{"compound": "Li₃FeSb₂", "space_group": "I4̄2d", "method": "r2SCAN", "formation energy from the elements [eV per atom]": -0.40}
{"compound": "ordered Rb₀.₅Li₀.₅Cl", "space_group": "Cmcm", "method": "r2SCAN", "formation energy from the elements [eV per atom]": -2.16}
{"compound": "Ti₃Os₂Ir", "space_group": "P3̄m1", "method": "r2SCAN", "formation energy from the elements [eV per atom]": -0.83}
{"compound": "NiAl₂GeO₆", "space_group": "R3", "method": "r2SCAN+U", "formation energy from the elements [eV per atom]": -2.51}
{"compound": "ThCoNi₄", "space_group": "P6̄m2", "method": "r2SCAN", "formation energy from the elements [eV per atom]": -0.26}
{"compound": "NbXeBr5", "space_group": "P-1", "method": "r2SCAN+rVV10", "formation energy from the elements [eV per atom]": -0.88}
{"compound": "ordered Zr₀.₅Ti₀.₅O₂", "space_group": "P2/c", "method": "r2SCAN+rVV10", "formation energy from the elements [eV per atom]": -3.60, "measured": "ZrTiO4 (Pbcn): formation enthalpy -2024.1 kJ/mol (298 K)"}
{"compound": "NaAlTiO₄", "space_group": "P6̄", "method": "r2SCAN", "formation energy from the elements [eV per atom]": -3.00}
{"compound": "CsCuI₂", "space_group": "C2/c", "method": "r2SCAN+rVV10", "formation energy from the elements [eV per atom]": -0.97}
{"compound": "La₂Fe₂Ge₂N", "space_group": "C2/m", "method": "r2SCAN", "formation energy from the elements [eV per atom]": -0.78}
{"compound": "KAl(OH)₄", "space_group": "I4₁/a", "method": "r2SCAN", "formation energy from the elements [eV per atom]": -1.78}
{"compound": "Sm2Pt2Ag", "space_group": "P4/mbm", "method": "PBE", "formation energy from the elements [eV per atom]": -0.93}
{"compound": "Cs₄FeO₃", "space_group": "P1̄", "method": "r2SCAN+rVV10", "formation energy from the elements [eV per atom]": -1.44}
{"compound": "CoAu₃Cl₆", "space_group": "C2/m", "method": "r2SCAN+rVV10", "formation energy from the elements [eV per atom]": -0.54}
{"compound": "Li₂EuN₂", "space_group": "P3̄m1", "method": "r2SCAN", "formation energy from the elements [eV per atom]": -0.63}
{"compound": "InPS₄", "space_group": "I4̄", "method": "r2SCAN+rVV10", "formation energy from the elements [eV per atom]": -0.49}
{"compound": "half-Heusler MnCoSb", "method": "PBE", "formation energy from the elements [eV per atom]": -0.07}
{"compound": "Li₄CoFe₃O₈", "space_group": "Pm", "method": "r2SCAN+U", "formation energy from the elements [eV per atom]": -1.84}
{"compound": "Ba2Sr2Ta2O9", "space_group": "P321", "method": "HSE06", "formation energy from the elements [eV per atom]": -3.07}
{"compound": "BaCuZn₃P₃", "space_group": "Cmc2₁", "method": "PBE", "formation energy from the elements [eV per atom]": -0.50}
{"compound": "Mn₂MoN₃", "space_group": "Cmcm", "method": "PBE", "formation energy from the elements [eV per atom]": -0.33}
{"compound": "Ba₂LaCuTiO₇", "space_group": "I4mm", "method": "r2SCAN", "formation energy from the elements [eV per atom]": -2.84}
{"compound": "Y3Ir4Ga4", "space_group": "Immm", "method": "r2SCAN", "formation energy from the elements [eV per atom]": -0.82}
{"compound": "EuInBS₄", "space_group": "P4̄2c", "method": "r2SCAN+rVV10", "formation energy from the elements [eV per atom]": -1.12}
{"compound": "U₅CN₃", "space_group": "R3m", "method": "r2SCAN", "formation energy from the elements [eV per atom]": -0.96}
{"compound": "ScPaF₈", "space_group": "P4/mcc", "method": "r2SCAN", "formation energy from the elements [eV per atom]": -4.07}
{"compound": "ScSb₂S₄I", "space_group": "P2₁/m", "method": "r2SCAN+rVV10", "formation energy from the elements [eV per atom]": -0.91}
{"compound": "Cs₄ZrSnBi₄", "space_group": "I222", "method": "HSE06", "formation energy from the elements [eV per atom]": -0.44}
{"compound": "ScVCl₂F₄", "space_group": "P1", "method": "r2SCAN+U", "formation energy from the elements [eV per atom]": -3.07}
{"compound": "ScB₂", "space_group": "I4₁/amd", "system": "without spin polarization", "method": "r2SCAN", "formation energy from the elements [eV per atom]": -0.78, "measured": "ScB2 (P6/mmm): formation enthalpy -307 kJ/mol (298 K, solute-solvent drop calorimetry)"}
{"compound": "SrNi5Si3", "space_group": "Cmcm", "method": "r2SCAN", "formation energy from the elements [eV per atom]": -0.59}
{"compound": "La₂CoSi₃", "space_group": "P6/mmm", "method": "r2SCAN", "formation energy from the elements [eV per atom]": -0.74}